When Cs2KAu3Sb2 [R-3m] is calculated with r2SCAN+rVV10, the volume is 35 Å³/atom. When AsCa3N [No. 62] is calculated with r2SCAN, the volume is 21 Å³/atom. Experiment gives it a volume of 21.45 Å³/atom (diffraction). We ran r2SCAN on AcNi2 [No. 191] and found that its volume is 21 Å³/atom. We ran r2SCAN on CsKS6V2 [No. 1] and found that its volume is 27 Å³/atom.